First-principles data

According to GW (G₀W₀@PBE), Sr2NCl (P63/mmc) (using the Ca2NCl cell parameters) has a calculated minimum direct energy gap of 2.599 eV.

At the HSE06 level, Mg3N2 (P63/mmc) shows a calculated minimum direct energy gap of 2.540 eV. Measurements on Mg3N2 (anti-bixbyite, Ia-3) find a band gap of 2.8 eV.

According to DD-r²SCANH, Sr2Ca4TeSe5 (C2) (under +2.25% shear between [100] and [010]) has a calculated minimum direct energy gap of 4.029 eV.

At the HSE06 level, BeO (P42/mnm) shows a calculated minimum direct energy gap of 9.179 eV. In the lab, BeO (wurtzite, P63mc) shows a band gap of 10.6 eV.

At the PBEsol level, YLuV2Se8 (I-4) (under biaxial strain of +1.5% in the (001) plane, other dimensions fixed) (remark: doubtful: the gap is so narrow that the bands may be crossed or inverted) shows a calculated minimum direct energy gap of 0.116 eV.

At the r2SCAN level, Be2Cd3S3Te2 (R3m) shows a calculated minimum direct energy gap of 0.494 eV.

At the HSE06 level, YSc2AlN4 (Pmmm) shows a calculated minimum direct energy gap of 1.340 eV.

According to PBEsol, B2AsSb (P-4m2) (-2.25% uniaxial strain along [001]) has a calculated minimum direct energy gap of 0.647 eV.

At the HSE06 level, GaBP2 (P3m1) shows a calculated minimum direct energy gap of 1.208 eV.

According to PBEsol, zinc blende MgSe (F-43m) ((110) biaxial strain, ε = +3%) has a calculated minimum direct energy gap of 2.143 eV. Experiment gives unstrained MgSe (zinc blende, F-43m) a band gap of 4.05 eV (300 K).

At the GW (G₀W₀@r²SCAN) level, Mg3Cd3Se2Te4 (P3m1) ((0001) biaxial strain, ε = +0.5%) shows a calculated minimum direct energy gap of 2.067 eV.

According to N12-SX, Fr5CuO2S (P4/mmm) has a calculated minimum direct energy gap of 1.675 eV.

According to HSE12s, 2H-MoTe2 (P63/mmc) has a calculated minimum direct energy gap of 1.290 eV. Measurements on it find a smallest direct gap of 1.06 eV (spectroscopic ellipsometry).

According to HSE12s, AlSiCN (P3m1) ((11-20) biaxial strain, ε = +3%) has a calculated minimum direct energy gap of 4.732 eV.

According to ωB97X, Kr (P63/mmc) (at a pressure of 3 GPa) has a calculated minimum direct energy gap of 13.34 eV. As measured, Kr (solid, Fm-3m) at ambient pressure has a band gap of 11.7 eV (from Wannier series limit, n=2 and 3 lines, optical exciton series).

At the HSEsol level, ordered K1.5Na0.5Se (P-4m2) (using the K3NaTe2 cell parameters) shows a calculated minimum direct energy gap of 2.388 eV.

At the r2SCAN level, CaSiF6 (Fm-3m) shows a calculated minimum direct energy gap of 8.331 eV.

According to HSE06, CaSnSe2 (R-3m) has a calculated minimum direct energy gap of 1.482 eV and a directionally averaged hole effective mass (harmonic mean) of 0.281 m_e.

At the RS-DDH level, CsAuMgTe2 (Cmme) (under biaxial strain of +3% in the (010) plane, other dimensions fixed) shows a calculated minimum direct energy gap of 3.822 eV.

At the HSE06+D3 level, PbBrI (R-3m) (under biaxial strain of +2% in the (0001) plane, other dimensions fixed) shows a calculated minimum direct energy gap of 3.097 eV, an E_strain of 3.156 meV/atom and an average in-plane stress (σxx + σyy)/2 (tensile > 0) of 0.642 GPa.

According to PBEsol+D3(BJ), CuAlTe2 (Pm) has a calculated minimum direct energy gap of 0.693 eV. Measurements on CuAlTe2 (I-42d) find a band gap of 2.18 eV (single crystal, 80 K, absorption edge from transmission and reflection).

According to MN12-SX, Li6S2Se (I4/mmm) has a calculated minimum direct energy gap of 4.214 eV.

At the PBEsol level, CsLiSnF6 (P312) shows a calculated minimum direct energy gap of 5.590 eV.

At the MS2 level, Pb2SrHf2O7 (I4/mmm) shows a calculated minimum direct energy gap of 2.666 eV.